DFT (PBEsol) run on In6P2AsSb3 (Pmm2) (remark: without LO-TO splitting) finished: highest optical phonon frequency at Γ = 288 cm⁻¹
PET-OMat-S (machine-learned potential) run on tetragonal CuNb₂ (P4/mmm) finished: elastic constant C44 = 41.61 GPa, Poisson's ratio (Hill) = 0.404, longitudinal sound speed in the polycrystalline material = 4.940 km s⁻¹, aggregate shear-wave velocity V_S = 1.985 km s⁻¹, Debye temperature (elastic) = 254.1 K
PW91 run on orthorhombic ordered Sn₀.₅Ge₀.₁Si₀.₄ (Imm2) finished: electron effective mass m* = 0.13 m_0
GW (G₀W₀@PBE) run on trigonal Mg₂O₃Zn (P3̄m1), (0001) biaxial strain, ε = +1% finished: theoretical VBM–CBM gap = 5.4 eV
GW (G₀W₀@PBEsol) run on trigonal CSi (P3m1), (101̄0) biaxial strain, ε = -2.4% finished: theoretical VBM–CBM gap = 2.4 eV [measured: unstrained CSi (6H, P63mc): band gap 2.9 eV (298 K)]
DFT (PBEsol) run on trigonal C₃GeSn₄ (P3m1), (112̄0) biaxial strain, ε = -1.5% finished: strain component in the direction normal to (112̄0) = 1.691 %
PET-OMat-S (machine-learned potential) run on monoclinic C₄HfV₃ (C2/m) finished: B_0 = 257 GPa
rev-vdW-DF2 run on trigonal S₅Sn₂Te₃W₂ (P3m1), (0001) biaxial strain, ε = -0.5% finished: DOS near E_F (about ±0.4 eV) = 0.275 states/eV per atom, energy difference ΔE with respect to the unstrained lattice = 0.537 meV/atom, average of the two in-plane principal stresses (tension taken as positive) = -0.799 GPa
PBE+U run on Ca2FeAlO5 (Ima2) finished: ΔH_f = -3.0 eV atom⁻¹ [measured: formation enthalpy -5080 kJ/mol for Ca4Al2Fe2O10, or -2.925 eV/atom (298 K)]
r2SCAN+D3(BJ) run on orthorhombic S₈TaW₃ (Pmm2) finished: theoretical VBM–CBM gap = 0.0 eV
HSE06@PBE run on tetragonal Al₂GaInN₄ (I4̄2m) finished: theoretical VBM–CBM gap = 2.9 eV
DFT (PBEsol) run on rhombohedral Co₇Mo₃Ti₃ (R3m) finished: DOS near E_F (about ±0.4 eV) = 1.207 states/eV per atom
SevenNet-0 (machine-learned potential) run on cubic O₄SiZr (F4̄3m) (remark: without LO-TO splitting) finished: highest optical phonon frequency at Γ = 1044 cm⁻¹ [measured: O4SiZr (zircon, tetragonal, I41/amd): highest zone-centre phonon 1008 cm⁻¹ (Raman spectroscopy)]
MACE-MPA-0 (machine-learned potential) run on FeB-type SiTi, -2% [100] uniaxial strain finished: energy difference ΔE with respect to the unstrained lattice = 2.537 meV/atom, σ (uniaxial, tension positive) = -2.796 GPa
DFT (r2SCAN) run on orthorhombic CdS₂Te₂Zn₃ (Cmm2), (010) biaxial strain, ε = -2% finished: longest Cd bond length in the first coordination shell = 2.740 Å, strain component in the direction normal to (010) = 1.653 %
DFT (PBEsol) run on orthorhombic GeLaPt₂Sn (Pmm2), +3% [001] uniaxial strain finished: DOS near E_F (about ±0.2 eV) = 0.598 states/eV per atom
non-SCC DFTB (tight binding) run on alpha-quartz SiO2 (P3121), -1% biaxial strain in the (0001) plane (remark: without LO-TO splitting) finished: highest optical phonon frequency at Γ = 1174 cm⁻¹ [measured: unstrained SiO2 (P3221): highest zone-centre phonon 1157 cm⁻¹ (1.5 K, infrared reflectivity fit)]
HSE06@PBE run on ordered W₀.₅Mo₀.₅S₂, freestanding sheet, uniaxially strained in-plane by -2%, normal to a shortest lattice vector finished: electron affinity (EA) = 3.7 eV
PW91 run on trigonal HfO₆SnZr (P3m1) finished: ΔH_f = -2.9 eV atom⁻¹
DFT (PBEsol) run on monoclinic ordered Ga₀.₁₂₅Al₀.₈₇₅N (Cm), at 7.5 GPa finished: unit-cell parameter a = 11.25 Å, lattice constant b = 3.088 Å, unit-cell edge length c = 10.69 Å, crystallographic density D_x = 3.767 g/cm^3, average distance from each atom to its closest neighbor = 1.872 Å, minimum first-shell distance around Al = 1.862 Å
DFT (r2SCAN) run on cubic Ru₅Ti₃ (Im3̄m), lattice fixed to that of Ti₃Fe₅ finished: magnetic moment = 0.2 μ_B/atom
DFT (PBEsol) run on monoclinic GaN₆Sc₅ (C2/m) finished: ΔH_f = -1.7 eV atom⁻¹
DFT (LDA) run on zinc blende ZnS (F-43m), +2% biaxial strain in the (001) plane, other dimensions held (remark: without LO-TO splitting) finished: highest optical phonon frequency at Γ = 273 cm⁻¹ [measured: unstrained ZnS (F-43m): highest zone-centre phonon 276.9 cm⁻¹ (inelastic neutron scattering at room temperature)]
DFT (LDA) run on OZn, -2% [11̄00] uniaxial strain finished: atomic volume = 11 Å³ per atom [measured: unstrained OZn (P63mc): volume 11.90 Å³/atom (293 K, diffraction)]
r2SCAN+D3(BJ)-ATM run on trigonal ordered GaSe₀.₆₂₅S₀.₃₇₅ (P3m1) (remark: doubtful: it includes the strain energy of another functional's geometry) finished: ΔH_f = -0.7 eV atom⁻¹
vdW-DF-C09 run on hexagonal ReS₈V₂W (P6̄m2), lattice fixed to that of WMo₂ReS₈ finished: DOS near E_F (about ±0.4 eV) = 0.560 states/eV per atom, spin polarization near the Fermi level = -2.63 %, maximum local spin moment = 0.377 Bohr magnetons
HSE06@PBE run on trigonal Cd₂MgSe₄Zn (P3m1) finished: theoretical VBM–CBM gap = 1.9 eV
MACE-MPA-0+D3(BJ) (machine-learned potential) run on tetragonal Ag₂Hf₃La₂O₁₀ (I4/mmm) finished: lowest zone-center optical phonon frequency (negative if imaginary) = -110.4 cm⁻¹
r2SCAN+D3(BJ) run on WMo3S2Se6 (Cm), -4.5% biaxial strain in the (100) plane finished: atomic volume = 19 Å³ per atom
rev-vdW-DF2 run on Pt2AuCuAl12 (P3m1), at 20 GPa finished: DOS near E_F (about ±0.4 eV) = 0.311 states/eV per atom
SevenNet-0 (machine-learned potential) run on cubic CuSc (Pm3̄m), lattice fixed to that of ScAg finished: Hill shear modulus = 15.85 GPa, VRH-averaged elastic modulus E = 42.39 GPa, elastic constant C11 = 66.23 GPa, elastic constant C12 = 32.06 GPa, elastic constant C44 = 15.07 GPa, Poisson's ratio (Hill) = 0.337
GFN1-xTB (tight binding) run on monoclinic MoS₄Ti (Pm) (remark: without LO-TO splitting) finished: highest optical phonon frequency at Γ = 368 cm⁻¹